R-niobium pentoxide
functional: PBEsol
formation energy from the elements: -2.74 eV per atom
measured: Nb2O5 (phase not stated): formation enthalpy = -1940 kJ/mol (298 K)

NbTiO₄ in Cm, no. 8
functional: PBEsol
formation energy from the elements: -2.83 eV per atom

LaOBiSeS, freestanding sheet
functional: PBEsol+D3(BJ)
remark: doubtful: it includes the strain energy of another functional's geometry
formation energy from the elements: -1.72 eV per atom

ZrTiS2Se2 in P-3m1
functional: LDA
remark: doubtful: it includes the strain energy of another functional's geometry
formation energy from the elements: -1.41 eV per atom

Al₃P₂As in I4̄m2, no. 119
functional: PBEsol
remark: doubtful: it includes the strain energy of another functional's geometry
formation energy from the elements: -0.52 eV per atom

CdZnGeS₄ in Imma, no. 74
functional: PET-MAD-S 1.6+D3(BJ) (machine-learned potential)
formation energy from the elements: -0.61 eV per atom

ordered Ga₀.₅Al₀.₅Sb in Cm, no. 8
functional: LDA
remark: doubtful: it includes the strain energy of another functional's geometry
formation energy from the elements: -0.17 eV per atom

RuCoIrNiSi₈ in P2/m, no. 10
functional: vdW-DF-cx
remark: doubtful: it includes the strain energy of another functional's geometry
formation energy from the elements: -0.41 eV per atom

Li2MnCoAs2 in P-4m2
functional: PET-OMat-S (machine-learned potential)
formation energy from the elements: -0.50 eV per atom

Sb2S3, sheet
functional: PBE+D3
formation energy from the elements: -0.22 eV per atom

GaLuIn2O6 in R3
functional: MACE-MPA-0+D3(BJ) (machine-learned potential)
formation energy from the elements: -2.37 eV per atom

Au₂InGa₂ in P6₃/mmc, no. 194
functional: r2SCAN
formation energy from the elements: -0.27 eV per atom

Na₂AgCu₃Cl₆ in P31m, no. 157
functional: PET-OMat-S (machine-learned potential)
formation energy from the elements: -0.96 eV per atom

YNiAl in P6̄2m, no. 189
functional: PET-OMat-S (machine-learned potential)
formation energy from the elements: -0.61 eV per atom

Bi₂Te₂Se in R3̄m, no. 166
functional: r2SCAN+D3(BJ)
remark: doubtful: it includes the strain energy of another functional's geometry
formation energy from the elements: -0.33 eV per atom
measured: formation enthalpy = -102 kJ/mol, or -0.211 eV per atom (at 298 K, by electromotive force measurements)

VSn₄S₁₀ in C2/m, no. 12, freestanding sheet, 1-layer slab
functional: LDA
remark: doubtful: it includes the strain energy of another functional's geometry
formation energy from the elements: -0.53 eV per atom

CdSnS₃ in R3̄, no. 148
functional: PBE
formation energy from the elements: -0.43 eV per atom

CoNiSi₄ in R3̄m, no. 166
functional: LDA
remark: doubtful: it includes the strain energy of another functional's geometry
formation energy from the elements: -0.48 eV per atom

wurtzite-derived zinc silicon nitride
functional: PET-MAD-S 1.6 (machine-learned potential)
formation energy from the elements: -1.00 eV per atom

TiV₂TaO₈ in Pm, no. 6
functional: PBEsol
formation energy from the elements: -2.75 eV per atom

MgGeO3 in C2/m
functional: PBEsol
formation energy from the elements: -2.11 eV per atom
measured: MgGeO3 (phase not stated): formation enthalpy = -1208.3 kJ/mol, or -2.5046 eV/atom (298 K)

In4GaSb5 in Imm2
functional: LDA
formation energy from the elements: -0.11 eV per atom

Ca4Hf3SnO12 in P-1
functional: LDA
formation energy from the elements: -3.55 eV per atom

MgZn3O4 in Cm
functional: PBE+D3(BJ)
formation energy from the elements: -1.78 eV per atom